Crystal & Space group & Functional & Remark & Result & lab value \\
\hline
TiCd & P4/nmm & DFT-r2SCAN & - & largest site-resolved magnetic moment 0.53 Bohr magnetons; volume magnetization μ$_{0M}$ 0.00 T; Fermi-level spin polarization magnitude 0.0 %; ferromagnetic stabilization energy relative to the lowest competing magnetic order -4 meV per magnetic atom & - \\
CrZnF$_{6}$ & R$\bar{3}$ & DFT-PBEsol & - & largest site-resolved magnetic moment 1.60 Bohr magnetons; volume magnetization μ$_{0M}$ 0.24 T; Fermi-level spin polarization magnitude 100 %; ferromagnetic stabilization energy relative to the lowest competing magnetic order 21 meV per magnetic atom & - \\
MnMgI$_{4}$ & R$\bar{3}$m & r2SCAN+rVV10 & - & largest site-resolved magnetic moment 4.54 Bohr magnetons; volume magnetization μ$_{0M}$ 0.00 T; ferromagnetic stabilization energy relative to the lowest competing magnetic order -1 meV per magnetic atom & - \\
lithium azide & R$\bar{3}$m & DFT-r2SCAN & - & largest site-resolved magnetic moment 0.08 Bohr magnetons; volume magnetization μ$_{0M}$ 0.14 T; Fermi-level spin polarization magnitude 65 %; ferromagnetic stabilization energy relative to the lowest competing magnetic order 6 meV per magnetic atom & - \\
CrAgGeS$_{4}$ & Imma & DFT-r2SCAN & - & largest site-resolved magnetic moment 2.72 Bohr magnetons; volume magnetization μ$_{0M}$ 0.00 T; ferromagnetic stabilization energy relative to the lowest competing magnetic order -19 meV per magnetic atom & - \\
Y$_{2}$CoCH$_{2}$ & Immm & DFT-r2SCAN & - & largest site-resolved magnetic moment 0.92 Bohr magnetons; volume magnetization μ$_{0M}$ 0.00 T; Fermi-level spin polarization magnitude 0.0 %; ferromagnetic stabilization energy relative to the lowest competing magnetic order -37 meV per magnetic atom & - \\
La4Mg2Be3Si5 & Amm2 & DFT-r2SCAN & the magnetic order is undecided & largest site-resolved magnetic moment 0.17 Bohr magnetons; volume magnetization μ$_{0M}$ 0.06 T; Fermi-level spin polarization magnitude 0.0 % & - \\
L21 MnFe$_{2}$Si & - & DFT-r2SCAN & - & largest site-resolved magnetic moment 2.76 Bohr magnetons; volume magnetization μ$_{0M}$ 0.00 T; Fermi-level spin polarization magnitude 0.0 %; ferromagnetic stabilization energy relative to the lowest competing magnetic order -49.6 meV per magnetic atom & saturation moment per atom 0.4625 μB (2 K, spontaneous magnetization) \\